Computed values

We ran r2SCAN on Al$_2$Au$_2$SrBa$_2$O$_5$ in P1 and found that its κ$_L$ along a at 300 K (BTE, r2SCAN) is 0.88 W m-1 K-1, its κ$_L$ along b at 300 K (r2SCAN, phonon BTE) is 0.92 W m-1 K-1, its c-axis lattice thermal conductivity at 300 K from the Boltzmann transport equation with r2SCAN is 0.92 W m-1 K-1, its κ-weighted median phonon MFP (r2SCAN, BTE, 300 K) is 4.9 nm, its isotopically pure average lattice thermal conductivity at 300 K (r2SCAN, BTE) is 0.91 W m-1 K-1 and its Γ$_{4ph}$/Γ$_{total}$ of heat-carrying phonons at 300 K (r2SCAN, BTE) is 7.0 %.
We ran r2SCAN on β-calcium nitride and found that its κ$_L$ along a at 300 K (BTE, r2SCAN) is 6.96 W m-1 K-1, its κ$_L$ along b at 300 K (r2SCAN, phonon BTE) is 6.96 W m-1 K-1, its c-axis lattice thermal conductivity at 300 K from the Boltzmann transport equation with r2SCAN is 8.21 W m-1 K-1, its κ-weighted median phonon MFP (r2SCAN, BTE, 300 K) is 35.1 nm, its isotopically pure average lattice thermal conductivity at 300 K (r2SCAN, BTE) is 7.46 W m-1 K-1 and its Γ$_{4ph}$/Γ$_{total}$ of heat-carrying phonons at 300 K (r2SCAN, BTE) is 3.5 %.
When copper beryllium tin telluride (Cu$_2$BeSnTe$_4$) in I$\bar{4}$ is calculated with r²SCAN+rVV10, the κ$_L$ along a at 300 K (BTE, r2SCAN) is 9.84 W m-1 K-1, the κ$_L$ along b at 300 K (r2SCAN, phonon BTE) is 9.84 W m-1 K-1, the c-axis lattice thermal conductivity at 300 K from the Boltzmann transport equation with r2SCAN is 8.39 W m-1 K-1, the κ-weighted median phonon MFP (r2SCAN, BTE, 300 K) is 131.3 nm, the isotopically pure average lattice thermal conductivity at 300 K (r2SCAN, BTE) is 9.61 W m-1 K-1 and the Γ$_{4ph}$/Γ$_{total}$ of heat-carrying phonons at 300 K (r2SCAN, BTE) is 13.8 %.
We ran r2SCAN on rock-salt ZnO in Fm-3m and found that its κ$_L$ along a at 300 K (BTE, r2SCAN) is 10.15 W m-1 K-1, its κ$_L$ along b at 300 K (r2SCAN, phonon BTE) is 10.15 W m-1 K-1, its c-axis lattice thermal conductivity at 300 K from the Boltzmann transport equation with r2SCAN is 10.15 W m-1 K-1, its κ-weighted median phonon MFP (r2SCAN, BTE, 300 K) is 28.7 nm, its isotopically pure average lattice thermal conductivity at 300 K (r2SCAN, BTE) is 10.30 W m-1 K-1 and its Γ$_{4ph}$/Γ$_{total}$ of heat-carrying phonons at 300 K (r2SCAN, BTE) is 19.5 %. When ZnO (P63mc) is measured, the thermal conductivity is 54 W/(m K) (single crystal, along c, 300 K). When ZnO (wurtzite, P63mc) is measured, the thermal conductivity is 60 W/(m K) (in the basal plane).
We ran r2SCAN on rambergite (manganese sulfide) (remark: without scattering by spins) and found that its κ$_L$ along a at 300 K (BTE, r2SCAN) is 16.51 W m-1 K-1, its κ$_L$ along b at 300 K (r2SCAN, phonon BTE) is 16.51 W m-1 K-1, its c-axis lattice thermal conductivity at 300 K from the Boltzmann transport equation with r2SCAN is 17.28 W m-1 K-1, its isotopically pure average lattice thermal conductivity at 300 K (r2SCAN, BTE) is 16.82 W m-1 K-1 and its maximum directional lattice thermal conductivity at 300 K from the Boltzmann transport equation with r2SCAN is 17.28 W m-1 K-1.
We ran r2SCAN on ordered Hg$_{0.25}$Cd$_{0.5}$Zn$_{0.25}$Sb in Pc and found that its κ$_L$ along a at 300 K (BTE, r2SCAN) is 0.40 W m-1 K-1, its κ$_L$ along b at 300 K (r2SCAN, phonon BTE) is 0.50 W m-1 K-1, its c-axis lattice thermal conductivity at 300 K from the Boltzmann transport equation with r2SCAN is 0.51 W m-1 K-1, its κ-weighted median phonon MFP (r2SCAN, BTE, 300 K) is 36.7 nm, its isotopically pure average lattice thermal conductivity at 300 K (r2SCAN, BTE) is 0.47 W m-1 K-1 and its Γ$_{4ph}$/Γ$_{total}$ of heat-carrying phonons at 300 K (r2SCAN, BTE) is 23.7 %.
We ran r2SCAN on platinum tin oxide (PtSnO$_4$) in P2/c and found that its κ$_L$ along a at 300 K (BTE, r2SCAN) is 28.46 W m-1 K-1, its κ$_L$ along b at 300 K (r2SCAN, phonon BTE) is 30.88 W m-1 K-1, its c-axis lattice thermal conductivity at 300 K from the Boltzmann transport equation with r2SCAN is 43.65 W m-1 K-1, its κ-weighted median phonon MFP (r2SCAN, BTE, 300 K) is 132.7 nm, its isotopically pure average lattice thermal conductivity at 300 K (r2SCAN, BTE) is 35.06 W m-1 K-1 and its Γ$_{4ph}$/Γ$_{total}$ of heat-carrying phonons at 300 K (r2SCAN, BTE) is 2.5 %.
When hafnium oxide in Pca2$_1$ is calculated with r2SCAN, the κ$_L$ along a at 300 K (BTE, r2SCAN) is 10.26 W m-1 K-1, the κ$_L$ along b at 300 K (r2SCAN, phonon BTE) is 10.44 W m-1 K-1, the c-axis lattice thermal conductivity at 300 K from the Boltzmann transport equation with r2SCAN is 12.35 W m-1 K-1, the κ-weighted median phonon MFP (r2SCAN, BTE, 300 K) is 44.6 nm, the isotopically pure average lattice thermal conductivity at 300 K (r2SCAN, BTE) is 11.06 W m-1 K-1 and the Γ$_{4ph}$/Γ$_{total}$ of heat-carrying phonons at 300 K (r2SCAN, BTE) is 2.8 %. In the lab, HfO2 (monoclinic, P21/c) shows a thermal conductivity of 1.14 W/(m K). In the lab, HfO2 (phase not stated) shows a thermal conductivity of 1.7 W/(m K) (298 K, typical insulator ceramic, specific gravity 9.0).
When digallium pentatelluride in Cmc2$_1$ is calculated with r²SCAN+rVV10, the κ$_L$ along a at 300 K (BTE, r2SCAN) is 5.91 W m-1 K-1, the κ$_L$ along b at 300 K (r2SCAN, phonon BTE) is 1.44 W m-1 K-1, the c-axis lattice thermal conductivity at 300 K from the Boltzmann transport equation with r2SCAN is 0.75 W m-1 K-1, the κ-weighted median phonon MFP (r2SCAN, BTE, 300 K) is 26.5 nm, the isotopically pure average lattice thermal conductivity at 300 K (r2SCAN, BTE) is 2.74 W m-1 K-1 and the Γ$_{4ph}$/Γ$_{total}$ of heat-carrying phonons at 300 K (r2SCAN, BTE) is 10.0 %.
When PtGeIrAsS$_2$ in Pca2$_1$ is calculated with r²SCAN+rVV10, the κ$_L$ along a at 300 K (BTE, r2SCAN) is 27.65 W m-1 K-1, the κ$_L$ along b at 300 K (r2SCAN, phonon BTE) is 21.32 W m-1 K-1, the c-axis lattice thermal conductivity at 300 K from the Boltzmann transport equation with r2SCAN is 29.58 W m-1 K-1, the κ-weighted median phonon MFP (r2SCAN, BTE, 300 K) is 190.2 nm, the isotopically pure average lattice thermal conductivity at 300 K (r2SCAN, BTE) is 26.82 W m-1 K-1 and the Γ$_{4ph}$/Γ$_{total}$ of heat-carrying phonons at 300 K (r2SCAN, BTE) is 2.3 %.
When aluminum antimonate in P2/c is calculated with r2SCAN, the κ$_L$ along a at 300 K (BTE, r2SCAN) is 25.59 W m-1 K-1, the κ$_L$ along b at 300 K (r2SCAN, phonon BTE) is 21.05 W m-1 K-1, the c-axis lattice thermal conductivity at 300 K from the Boltzmann transport equation with r2SCAN is 26.50 W m-1 K-1, the κ-weighted median phonon MFP (r2SCAN, BTE, 300 K) is 101.8 nm, the isotopically pure average lattice thermal conductivity at 300 K (r2SCAN, BTE) is 24.56 W m-1 K-1 and the Γ$_{4ph}$/Γ$_{total}$ of heat-carrying phonons at 300 K (r2SCAN, BTE) is 1.6 %.
When GaAlSb2 in P3m1 is calculated with r²SCAN+rVV10, the κ$_L$ along a at 300 K (BTE, r2SCAN) is 29.85 W m-1 K-1, the κ$_L$ along b at 300 K (r2SCAN, phonon BTE) is 29.85 W m-1 K-1, the c-axis lattice thermal conductivity at 300 K from the Boltzmann transport equation with r2SCAN is 21.75 W m-1 K-1, the κ-weighted median phonon MFP (r2SCAN, BTE, 300 K) is 337.0 nm, the isotopically pure average lattice thermal conductivity at 300 K (r2SCAN, BTE) is 27.77 W m-1 K-1 and the Γ$_{4ph}$/Γ$_{total}$ of heat-carrying phonons at 300 K (r2SCAN, BTE) is 18.0 %.
When Ru2TiSi in Fm-3m is calculated with r2SCAN, the κ$_L$ along a at 300 K (BTE, r2SCAN) is 33.27 W m-1 K-1, the κ$_L$ along b at 300 K (r2SCAN, phonon BTE) is 33.27 W m-1 K-1, the c-axis lattice thermal conductivity at 300 K from the Boltzmann transport equation with r2SCAN is 33.27 W m-1 K-1, the κ-weighted median phonon MFP (r2SCAN, BTE, 300 K) is 30.3 nm, the isotopically pure average lattice thermal conductivity at 300 K (r2SCAN, BTE) is 41.75 W m-1 K-1 and the Γ$_{4ph}$/Γ$_{total}$ of heat-carrying phonons at 300 K (r2SCAN, BTE) is 5.0 %.
We ran r²SCAN+rVV10 on intermetallic BaSr$_3$Zn$_4$Sn$_{19}$ in R3 and found that its κ$_L$ along a at 300 K (BTE, r2SCAN) is 0.31 W m-1 K-1, its κ$_L$ along b at 300 K (r2SCAN, phonon BTE) is 0.31 W m-1 K-1, its c-axis lattice thermal conductivity at 300 K from the Boltzmann transport equation with r2SCAN is 0.32 W m-1 K-1, its κ-weighted median phonon MFP (r2SCAN, BTE, 300 K) is 4.1 nm, its isotopically pure average lattice thermal conductivity at 300 K (r2SCAN, BTE) is 0.31 W m-1 K-1 and its Γ$_{4ph}$/Γ$_{total}$ of heat-carrying phonons at 300 K (r2SCAN, BTE) is 17.0 %.
When wurtzite indium arsenide is calculated with r²SCAN+rVV10, the κ$_L$ along a at 300 K (BTE, r2SCAN) is 24.11 W m-1 K-1, the κ$_L$ along b at 300 K (r2SCAN, phonon BTE) is 24.11 W m-1 K-1, the c-axis lattice thermal conductivity at 300 K from the Boltzmann transport equation with r2SCAN is 24.95 W m-1 K-1, the κ-weighted median phonon MFP (r2SCAN, BTE, 300 K) is 386.4 nm, the isotopically pure average lattice thermal conductivity at 300 K (r2SCAN, BTE) is 24.43 W m-1 K-1 and the Γ$_{4ph}$/Γ$_{total}$ of heat-carrying phonons at 300 K (r2SCAN, BTE) is 28.0 %. When InAs (P63mc) is measured, the thermal conductivity is 14 W/(m K) (nanostructure, 70 nm, along c, 295 K, 3-omega on suspended single nanowires).
When RbTlCdSe3 in C2 is calculated with r²SCAN+rVV10, the κ$_L$ along a at 300 K (BTE, r2SCAN) is 0.40 W m-1 K-1, the κ$_L$ along b at 300 K (r2SCAN, phonon BTE) is 0.41 W m-1 K-1, the c-axis lattice thermal conductivity at 300 K from the Boltzmann transport equation with r2SCAN is 0.24 W m-1 K-1, the κ-weighted median phonon MFP (r2SCAN, BTE, 300 K) is 12.3 nm, the isotopically pure average lattice thermal conductivity at 300 K (r2SCAN, BTE) is 0.35 W m-1 K-1 and the Γ$_{4ph}$/Γ$_{total}$ of heat-carrying phonons at 300 K (r2SCAN, BTE) is 21.4 %.
We ran r²SCAN+rVV10 on ordered CdSnSb$_{1.5}$P$_{0.5}$ in C2 (remark: without scattering by electrons) and found that its κ$_L$ along a at 300 K (BTE, r2SCAN) is 4.36 W m-1 K-1, its κ$_L$ along b at 300 K (r2SCAN, phonon BTE) is 4.49 W m-1 K-1, its c-axis lattice thermal conductivity at 300 K from the Boltzmann transport equation with r2SCAN is 4.34 W m-1 K-1, its isotopically pure average lattice thermal conductivity at 300 K (r2SCAN, BTE) is 4.43 W m-1 K-1 and its maximum directional lattice thermal conductivity at 300 K from the Boltzmann transport equation with r2SCAN is 4.49 W m-1 K-1.
We ran r²SCAN+D4 on Ge$_2$SiAs in R$\bar{3}$m and found that its κ$_L$ along a at 300 K (BTE, r2SCAN) is 46.29 W m-1 K-1, its κ$_L$ along b at 300 K (r2SCAN, phonon BTE) is 46.29 W m-1 K-1, its c-axis lattice thermal conductivity at 300 K from the Boltzmann transport equation with r2SCAN is 3.64 W m-1 K-1, its Γ$_{4ph}$/Γ$_{total}$ of heat-carrying phonons at 300 K (r2SCAN, BTE) is 8.0 %, its κ-weighted median phonon MFP (r2SCAN, BTE, 300 K) is 131.8 nm and its isotopically pure average lattice thermal conductivity at 300 K (r2SCAN, BTE) is 34.77 W m-1 K-1.
When ordered Mg$_{0.5}$Hg$_{0.5}$SnP$_2$ in I$\bar{4}$ is calculated with r²SCAN+rVV10, the κ$_L$ along a at 300 K (BTE, r2SCAN) is 4.81 W m-1 K-1, the κ$_L$ along b at 300 K (r2SCAN, phonon BTE) is 4.81 W m-1 K-1, the c-axis lattice thermal conductivity at 300 K from the Boltzmann transport equation with r2SCAN is 3.84 W m-1 K-1, the κ-weighted median phonon MFP (r2SCAN, BTE, 300 K) is 125.8 nm, the isotopically pure average lattice thermal conductivity at 300 K (r2SCAN, BTE) is 4.61 W m-1 K-1 and the Γ$_{4ph}$/Γ$_{total}$ of heat-carrying phonons at 300 K (r2SCAN, BTE) is 20.8 %.
We ran r2SCAN on magnesium mercury sulfide (Mg$_2$HgS$_3$) in Fdd2 and found that its κ$_L$ along a at 300 K (BTE, r2SCAN) is 1.66 W m-1 K-1, its κ$_L$ along b at 300 K (r2SCAN, phonon BTE) is 1.73 W m-1 K-1, its c-axis lattice thermal conductivity at 300 K from the Boltzmann transport equation with r2SCAN is 1.71 W m-1 K-1, its κ-weighted median phonon MFP (r2SCAN, BTE, 300 K) is 17.4 nm, its isotopically pure average lattice thermal conductivity at 300 K (r2SCAN, BTE) is 1.73 W m-1 K-1 and its Γ$_{4ph}$/Γ$_{total}$ of heat-carrying phonons at 300 K (r2SCAN, BTE) is 24.3 %.
We ran r²SCAN+D4 on TmO$_2$H$_2$Cl in Pnma and found that its κ$_L$ along a at 300 K (BTE, r2SCAN) is 2.23 W m-1 K-1, its κ$_L$ along b at 300 K (r2SCAN, phonon BTE) is 8.58 W m-1 K-1, its c-axis lattice thermal conductivity at 300 K from the Boltzmann transport equation with r2SCAN is 4.86 W m-1 K-1, its Γ$_{4ph}$/Γ$_{total}$ of heat-carrying phonons at 300 K (r2SCAN, BTE) is 10.0 %, its κ-weighted median phonon MFP (r2SCAN, BTE, 300 K) is 22.8 nm and its isotopically pure average lattice thermal conductivity at 300 K (r2SCAN, BTE) is 5.29 W m-1 K-1.
We ran r2SCAN on Al6WO12 in P1 and found that its κ$_L$ along a at 300 K (BTE, r2SCAN) is 9.83 W m-1 K-1, its κ$_L$ along b at 300 K (r2SCAN, phonon BTE) is 9.54 W m-1 K-1, its c-axis lattice thermal conductivity at 300 K from the Boltzmann transport equation with r2SCAN is 8.44 W m-1 K-1, its κ-weighted median phonon MFP (r2SCAN, BTE, 300 K) is 87.1 nm, its isotopically pure average lattice thermal conductivity at 300 K (r2SCAN, BTE) is 8.99 W m-1 K-1 and its Γ$_{4ph}$/Γ$_{total}$ of heat-carrying phonons at 300 K (r2SCAN, BTE) is 2.9 %.
When CuAl2AsSe2 in I-4m2 is calculated with r2SCAN, the κ$_L$ along a at 300 K (BTE, r2SCAN) is 10.04 W m-1 K-1, the κ$_L$ along b at 300 K (r2SCAN, phonon BTE) is 10.04 W m-1 K-1, the c-axis lattice thermal conductivity at 300 K from the Boltzmann transport equation with r2SCAN is 4.79 W m-1 K-1, the κ-weighted median phonon MFP (r2SCAN, BTE, 300 K) is 92.8 nm, the isotopically pure average lattice thermal conductivity at 300 K (r2SCAN, BTE) is 8.41 W m-1 K-1 and the Γ$_{4ph}$/Γ$_{total}$ of heat-carrying phonons at 300 K (r2SCAN, BTE) is 15.9 %.
We ran r2SCAN on Ga$_3$La$_2$KGe$_5$As$_4$O$_2$ in Pm and found that its κ$_L$ along a at 300 K (BTE, r2SCAN) is 7.51 W m-1 K-1, its κ$_L$ along b at 300 K (r2SCAN, phonon BTE) is 8.22 W m-1 K-1, its c-axis lattice thermal conductivity at 300 K from the Boltzmann transport equation with r2SCAN is 1.68 W m-1 K-1, its κ-weighted median phonon MFP (r2SCAN, BTE, 300 K) is 31.4 nm, its isotopically pure average lattice thermal conductivity at 300 K (r2SCAN, BTE) is 5.93 W m-1 K-1 and its Γ$_{4ph}$/Γ$_{total}$ of heat-carrying phonons at 300 K (r2SCAN, BTE) is 7.0 %.
When yttrium carbide (Y$_4$C$_3$) in I$\bar{4}$3d is calculated with r2SCAN, the κ$_L$ along a at 300 K (BTE, r2SCAN) is 3.88 W m-1 K-1, the κ$_L$ along b at 300 K (r2SCAN, phonon BTE) is 3.88 W m-1 K-1, the c-axis lattice thermal conductivity at 300 K from the Boltzmann transport equation with r2SCAN is 3.88 W m-1 K-1, the κ-weighted median phonon MFP (r2SCAN, BTE, 300 K) is 5.7 nm, the isotopically pure average lattice thermal conductivity at 300 K (r2SCAN, BTE) is 3.89 W m-1 K-1 and the Γ$_{4ph}$/Γ$_{total}$ of heat-carrying phonons at 300 K (r2SCAN, BTE) is 27.6 %.
When ordered Ga$_{0.2}$Al$_{0.8}$Sb in Imm2 is calculated with r²SCAN+rVV10, the κ$_L$ along a at 300 K (BTE, r2SCAN) is 41.83 W m-1 K-1, the κ$_L$ along b at 300 K (r2SCAN, phonon BTE) is 32.62 W m-1 K-1, the c-axis lattice thermal conductivity at 300 K from the Boltzmann transport equation with r2SCAN is 36.63 W m-1 K-1, the κ-weighted median phonon MFP (r2SCAN, BTE, 300 K) is 757.1 nm, the isotopically pure average lattice thermal conductivity at 300 K (r2SCAN, BTE) is 37.75 W m-1 K-1 and the Γ$_{4ph}$/Γ$_{total}$ of heat-carrying phonons at 300 K (r2SCAN, BTE) is 16.5 %.
We ran r2SCAN on lanthanum aluminum oxide (La$_3$AlO$_6$) in Cmc2$_1$ and found that its κ$_L$ along a at 300 K (BTE, r2SCAN) is 2.90 W m-1 K-1, its κ$_L$ along b at 300 K (r2SCAN, phonon BTE) is 2.28 W m-1 K-1, its c-axis lattice thermal conductivity at 300 K from the Boltzmann transport equation with r2SCAN is 4.09 W m-1 K-1, its κ-weighted median phonon MFP (r2SCAN, BTE, 300 K) is 40.4 nm, its isotopically pure average lattice thermal conductivity at 300 K (r2SCAN, BTE) is 3.09 W m-1 K-1 and its Γ$_{4ph}$/Γ$_{total}$ of heat-carrying phonons at 300 K (r2SCAN, BTE) is 7.0 %.
We ran r²SCAN+rVV10 on ordered Mg$_{0.125}$Cd$_{0.875}$Te$_2$ in P$\bar{4}$ and found that its κ$_L$ along a at 300 K (BTE, r2SCAN) is 1.28 W m-1 K-1, its κ$_L$ along b at 300 K (r2SCAN, phonon BTE) is 1.28 W m-1 K-1, its c-axis lattice thermal conductivity at 300 K from the Boltzmann transport equation with r2SCAN is 0.75 W m-1 K-1, its κ-weighted median phonon MFP (r2SCAN, BTE, 300 K) is 44.0 nm, its isotopically pure average lattice thermal conductivity at 300 K (r2SCAN, BTE) is 1.12 W m-1 K-1 and its Γ$_{4ph}$/Γ$_{total}$ of heat-carrying phonons at 300 K (r2SCAN, BTE) is 15.9 %.
When Ag2AuGe2Si3P6 in Cm is calculated with r2SCAN, the κ$_L$ along a at 300 K (BTE, r2SCAN) is 0.71 W m-1 K-1, the κ$_L$ along b at 300 K (r2SCAN, phonon BTE) is 0.65 W m-1 K-1, the c-axis lattice thermal conductivity at 300 K from the Boltzmann transport equation with r2SCAN is 0.72 W m-1 K-1, the κ-weighted median phonon MFP (r2SCAN, BTE, 300 K) is 4.5 nm, the isotopically pure average lattice thermal conductivity at 300 K (r2SCAN, BTE) is 0.72 W m-1 K-1 and the Γ$_{4ph}$/Γ$_{total}$ of heat-carrying phonons at 300 K (r2SCAN, BTE) is 20.0 %.
We ran r2SCAN on hafnium tin oxide (HfSnO$_4$) in P$\bar{4}$2$_1$m and found that its κ$_L$ along a at 300 K (BTE, r2SCAN) is 18.73 W m-1 K-1, its κ$_L$ along b at 300 K (r2SCAN, phonon BTE) is 18.73 W m-1 K-1, its c-axis lattice thermal conductivity at 300 K from the Boltzmann transport equation with r2SCAN is 25.51 W m-1 K-1, its κ-weighted median phonon MFP (r2SCAN, BTE, 300 K) is 80.0 nm, its isotopically pure average lattice thermal conductivity at 300 K (r2SCAN, BTE) is 21.33 W m-1 K-1 and its Γ$_{4ph}$/Γ$_{total}$ of heat-carrying phonons at 300 K (r2SCAN, BTE) is 4.1 %.
We ran r²SCAN+rVV10 on magnesium indium tin arsenide (MgIn$_2$SnAs$_4$) in I$\bar{4}$2m and found that its κ$_L$ along a at 300 K (BTE, r2SCAN) is 12.66 W m-1 K-1, its κ$_L$ along b at 300 K (r2SCAN, phonon BTE) is 12.66 W m-1 K-1, its c-axis lattice thermal conductivity at 300 K from the Boltzmann transport equation with r2SCAN is 12.52 W m-1 K-1, its κ-weighted median phonon MFP (r2SCAN, BTE, 300 K) is 275.3 nm, its isotopically pure average lattice thermal conductivity at 300 K (r2SCAN, BTE) is 12.71 W m-1 K-1 and its Γ$_{4ph}$/Γ$_{total}$ of heat-carrying phonons at 300 K (r2SCAN, BTE) is 13.8 %.